Calculated properties

crystal  space group  case  measured  theory  remark  result
In3GaAlP5  Imm2  Se dopant on a P site (SeP) (site 5 of 5), dopant: Se, 20%  -  DFT (PBEsol)  -  calculated largest gap near E_F 0.418 eV; calculated HOMO-LUMO energy gap ΔE_HL 0.000 eV
GeSb2Se4  R3m  S dopant on a Se site (SSe) (next to 3 Sb), substituted fraction x = 1/16  -  HSE06@PBE  -  calculated largest gap near E_F 0.338 eV; calculated HOMO-LUMO energy gap ΔE_HL 0.338 eV
wurtzite ZnO  P63mc  -  band gap 3.37 eV (powder, 10 K, photoluminescence)  HSE06@PBE  -  calculated largest gap near E_F 2.457 eV; calculated HOMO-LUMO energy gap ΔE_HL 2.457 eV
Na3AsS4  I-43m  -  -  r2SCAN meta-GGA  -  calculated largest gap near E_F 1.837 eV; calculated HOMO-LUMO energy gap ΔE_HL 1.837 eV
boron monophosphide (BP)  -  S dopant on a P site (SP) in a sheet, substituted fraction x = 1/16  -  r2SCAN meta-GGA  doubtful  calculated largest gap near E_F 0.870 eV
KAlSiO4  P31c  Ba substituting for K, 16.7% Ba  -  LAK  -  calculated largest gap near E_F 5.117 eV; calculated HOMO-LUMO energy gap ΔE_HL 0.000 eV
PbSiC2  P3m1  -  -  HSEsol  -  calculated largest gap near E_F 1.029 eV; calculated HOMO-LUMO energy gap ΔE_HL 1.029 eV
ScIn3O6  R3  Ca substituting for Sc, 1 in 4  -  DFT-LDA  -  calculated largest gap near E_F 1.911 eV; calculated HOMO-LUMO energy gap ΔE_HL 0.000 eV
SnPtS4  Imma  -  -  vdW-DF-C09  -  calculated largest gap near E_F 0.568 eV; calculated HOMO-LUMO energy gap ΔE_HL 0.568 eV
K2PtF6  P-3  neutral F interstitial, 27-atom cell  -  WC  -  calculated largest gap near E_F 2.066 eV; calculated HOMO-LUMO energy gap ΔE_HL 0.468 eV
MgTiTa2O8  P2  -  -  HSEsol  -  calculated largest gap near E_F 4.395 eV; calculated HOMO-LUMO energy gap ΔE_HL 4.395 eV
rock-salt GaN  Fm-3m  -  GaN (2H, P63mc): band gap 3.39 eV (direct)  PBEsol+D3(BJ)  -  calculated largest gap near E_F 0.345 eV; calculated HOMO-LUMO energy gap ΔE_HL 0.345 eV